Calculated properties

crystal	space group	case	functional	remark	result	lab value
CuNiZn$_{2}$Ge	P2/c, No. 13	2 + 2 superlattice	r²SCAN	-	density 7.772 g/cm^3; mean nearest-neighbor separation 2.416 Å; cell length a 5.045 Å; b-axis lattice constant 8.034 Å; c 6.866 Å; conventional unit-cell parameter β 90.01 degrees	-
BaSrCa$_{4}$SeTe$_{5}$	Cm, No. 8	1 + 1 superlattice	GGA-PBEsol	-	ΔE$_{f}$ -1.72 eV per atom	-
Na$_{2}$SrSeS	P$\bar{3}$m1, No. 164	2 + 2 superlattice	HSE	-	hole eff. mass (directional harmonic avg.) 0.758 m0	-
MnRuAs4	P2/m	-	PET-OMat-S (machine-learned potential)	-	Hill-averaged shear modulus G$_{H}$ 70.53 GPa; polycrystalline Young's modulus (Hill) 180.2 GPa; Poisson's ratio ν$_{H}$ in the Hill approximation 0.278; polycrystalline longitudinal sound velocity 5.478 km s⁻¹; aggregate shear-wave velocity V$_{S}$ 3.040 km s⁻¹; Θ$_{D}$ (elastic) 395.8 K	-
K$_{2}$ScInO$_{4}$	P$\bar{3}$m1, No. 164	1 + 1 superlattice	MGGAC	-	spectral reflectance at 589 nm 9.419 %; refractive index at a wavelength of 589 nm 1.886; k at 589 nm 0.000; refractive index at a wavelength of 193 nm 2.055; k at 193 nm 0.563	-
In$_{2}$GaAlSb$_{2}$As$_{2}$	Cm, No. 8	2 + 2 superlattice	PET-OMAD-S (machine-learned potential)	-	incompressibility 51 GPa	-
SnGeSi$_{2}$C$_{2}$	Pmm2, No. 25	2 + 2 superlattice	HSE	doubtful: it includes the strain energy of another functional's geometry	ΔE$_{f}$ 0.53 eV per atom	-
Co$_{3}$Ni$_{3}$Cu$_{2}$	Pmm2, No. 25	1 + 1 superlattice	MACE-MPA-0 (machine-learned potential)	-	incompressibility 184 GPa	-
CoMoAs$_{2}$	P6$_{3}$/mmc, No. 194	-	MACE-MPA-0 (machine-learned potential)	-	C44 126.3 GPa; Poisson's ratio ν$_{H}$ in the Hill approximation 0.289; polycrystalline longitudinal sound velocity 5.967 km s⁻¹; aggregate shear-wave velocity V$_{S}$ 3.252 km s⁻¹; Θ$_{D}$ (elastic) 437.0 K	-
MnCo$_{2}$	Fd$\bar{3}$m, No. 227	-	OFR2	doubtful: it includes the strain energy of another functional's geometry	ΔE$_{f}$ 0.03 eV per atom	-
TaNbMn$_{2}$Ni$_{4}$	P4/mmm, No. 123	1 + 1 superlattice	MS-B86bl	-	volume 12.5 Å³ per atom	-
FrZnAs	P$\bar{6}$m2, No. 187	-	HSE	-	calculated band gap 0.64 eV	-
tausonite (STO)	-	-	GGA-PBEsol	-	median energy of optical transitions 5.886 eV	-
La$_{2}$NiCuAs$_{2}$	P$\bar{6}$m2, No. 187	-	r²SCAN	-	DOS near E$_{F}$ (about ±0.4 eV) 0.586 states/eV per atom; Hill-averaged shear modulus G$_{H}$ 50.24 GPa; polycrystalline Young's modulus (Hill) 128.4 GPa; C11 179.1 GPa; C12 79.80 GPa; C13 54.11 GPa	-
cubic CaZrO3	Pm-3m	-	RPA@r2SCAN	-	ΔE$_{f}$ -3.38 eV per atom	CaZrO3 (Pnma): formation enthalpy -1776 kJ/mol (powder, 298.15 K, hydrofluoric acid solution calorimetry)
Nb$_{2}$Al$_{3}$Pt$_{3}$	Pmmm, No. 47	1 + 1 superlattice	SCAN+rVV10	doubtful: it includes the strain energy of another functional's geometry	ΔE$_{f}$ -0.78 eV per atom	-
SrMgNiPdSi$_{2}$	P2/c, No. 13	2 + 2 superlattice	SevenNet-0 (machine-learned potential)	-	volume 18.7 Å³ per atom	-
Hg$_{4}$SrBi$_{2}$	R$\bar{3}$m, No. 166	-	HSE	-	DOS near E$_{F}$ (about ±0.4 eV) 0.286 states/eV per atom	-
Y$_{2}$AuPb	P2$_{1}$/m, No. 11	-	PET-OMAD-S (machine-learned potential)	-	Hill-averaged shear modulus G$_{H}$ 30.49 GPa; polycrystalline Young's modulus (Hill) 79.74 GPa; maximum phonon frequency at Γ (simulation cell) 155.0 cm^-1; Poisson's ratio ν$_{H}$ in the Hill approximation 0.307; polycrystalline longitudinal sound velocity 3.413 km s⁻¹; aggregate shear-wave velocity V$_{S}$ 1.799 km s⁻¹	-
KAlSb	C2/m, No. 12	-	SG4	-	effective mass of electrons 0.31 m0	-
Hf$_{6}$MnInBi	P$\bar{6}$, No. 174	-	MACE-MPA-0 (machine-learned potential)	-	incompressibility 109 GPa	-
MoPt$_{2}$	I4/mmm, No. 139	-	HSE	-	incompressibility 286 GPa	-
Ir$_{2}$PtNi	I$\bar{4}$m2, No. 119	-	HSE12s+SOC	-	calculated band gap 0.00 eV	-
ordered Zr$_{0.5}$Ti$_{0.5}$Mn$_{2}$	F$\bar{4}$3m, No. 216	-	mBEEF	doubtful	DOS near E$_{F}$ (about ±0.4 eV) 0.833 states/eV per atom; spin polarisation of the electronic states near the Fermi level 24.60 %; largest atomic spin magnetic moment 1.354 Bohr magnetons	-
LaPrCu$_{2}$O$_{6}$	R$\bar{3}$, No. 148	2 + 2 superlattice	SevenNet-l3i5 (machine-learned potential)	-	ΔE$_{f}$ -1.97 eV per atom	-
SnSeS	P3m1	4 + 4 superlattice	HSE06+D3	-	effective mass of electrons 0.37 m0	-
NiCu$_{3}$	I4/mmm, No. 139	-	r²SCAN	-	volume 11.2 Å³ per atom	-
Nb$_{2}$Co$_{4}$AlGa	P4/mmm, No. 123	1 + 1 superlattice	WC	-	total magnetic moment per atom 0.50 μ_B/atom	-
Li$_{2}$MnBr$_{2}$Cl$_{2}$	Cmmm, No. 65	1 + 1 superlattice	r²SCAN	-	calculated band gap 2.93 eV	-
Ba$_{3}$SrCa$_{4}$Sn$_{2}$Si$_{2}$	Pm, No. 6	1 + 1 superlattice	GGA-PBEsol	-	ΔE$_{f}$ -0.57 eV per atom	-
TiNi2Pt2	P2/m	1 + 1 superlattice	r²SCAN	-	volume 13.6 Å³ per atom	-
VNiGe	P$\bar{6}$m2, No. 187	-	RPA@PBEsol	doubtful: it includes the strain energy of another functional's geometry	ΔE$_{f}$ -0.29 eV per atom	-